ZrSnO4 (Cmmm); HISS; calculated band gap: 5.0 eV
ordered Mg0.25Zn0.75S0.5Te0.5 (R3m, No. 160); rev-vdW-DF2; calculated band gap: 0.4 eV
Au3PSe4 (Pmn2_1, No. 31); HSEsol; calculated band gap: 0.9 eV
NaLi2Zr3Rh3Sn3 (Imm2, No. 44), pressure: 9 GPa; r²SCAN+rVV10+SOC; calculated band gap: 1.6 eV
BaRh2As (R-3m, No. 166); DFT-PBEsol; calculated band gap: 0.0 eV
Sc2Te2Se (Cc, No. 9); DFT-HSE06; calculated band gap: 1.2 eV
KBeBr3 (Cmc2_1, No. 36); evGW0@PBEsol; calculated band gap: 6.8 eV
TaB4 (P63/mmc); DFT-PBEsol; calculated band gap: 0.0 eV
TiPd2 (I4/mmm, No. 139), +2% [100] uniaxial strain; DFT-HSE06; calculated band gap: 0.0 eV
Ba2AgCuP2 (P-6m2, No. 187); DFT-HSE06 (remark: doubtful); calculated band gap: 0.5 eV
PtNi (R-3m, No. 166), in the CuNi lattice; DFT-HSE06; calculated band gap: 0.0 eV; vs experiment: unstrained Pt0.5Ni0.5 (alloy, disordered fcc, Fm-3m): band gap = 0 eV (a metal, no gap)
Ag2GeS2Te (Cmc2_1, No. 36); HISS; calculated band gap: 2.0 eV
Hf3Pd (P4/mmm, No. 123); DFT-HSE06; calculated band gap: 0.0 eV
TaVSi2P2 (P4mm, No. 99); HISS; calculated band gap: 0.0 eV
Ag2ZnSiTe4 (I-4, No. 82); r²SCAN+D4; calculated band gap: 1.1 eV
ordered AlP0.2As0.2Sb0.6 (Imm2, No. 44); DFT-PBEsol; calculated band gap: 0.9 eV
SnZnSe2 (P63mc), on the lattice of SnZnS2; r²SCAN+rVV10; calculated band gap: 0.0 eV
ordered In0.2Al0.8P (R3m, No. 160), pressure: 4.5 GPa; DFT-HSE06; calculated band gap: 1.6 eV
Sr2Ta2O7 (Cmcm, No. 63), pressure: 20 GPa; DFT-HSE06; calculated band gap: 4.1 eV; vs experiment: Sr2Ta2O7 (Cmcm) at ambient pressure: band gap = 4.6 eV (powder)
Mg2NiAg (Fm-3m, No. 225), in the Mg2PtAg lattice; DFT-PBEsol; calculated band gap: 0.0 eV
PtTiTe3S (P3m1); HSE06+D3(BJ); calculated band gap: 0.0 eV
InBiO4 (Cmcm, No. 63); DFT-HSE06; calculated band gap: 1.6 eV
Nb4Mo3Ni (Pmmm, No. 47); optB86b-vdW; calculated band gap: 0.0 eV
MgMoSe4 (C2/c, No. 15), biaxially strained by +1.5% in the (010) plane; DFT-HSE06; calculated band gap: 0.3 eV
beta′-MoO3 (P2_1/c, No. 14), biaxially strained by -2% in the (001) plane; DFT (LDA); calculated band gap: 1.4 eV; vs experiment: unstrained MoO3 (orthorhombic alpha-MoO3, Pnma): band gap = 3.2 eV
TiS2 (R3m, No. 160); HSE06+D3(BJ); calculated band gap: 0.3 eV; vs experiment: TiS2 (C6, P-3m1): optical gap = 0.7 eV (298 K, Ti1+xS2, x near 0)
La3SnO2 (Fmmm, No. 69); DFT-HSE06; calculated band gap: 0.0 eV
SO3 (P2_1/c, No. 14), biaxially strained by +2.25% in the (001) plane; HSE06+D3(BJ); calculated band gap: 7.7 eV
ordered Zn0.25Cd0.75S0.5Te0.5 (Cm, No. 8); DFT-r2SCAN; calculated band gap: 1.0 eV
Pb3Zn2Se5 (R3m, No. 160), in the Pb3Zn2S5 lattice; HISS+SOC; calculated band gap: 0.6 eV
Ga2AlInAs3Sb (Cm); DFT-r2SCAN; calculated band gap: 0.6 eV
In7Zn2 (P-31m, No. 162); DFT-PBEsol; calculated band gap: 0.0 eV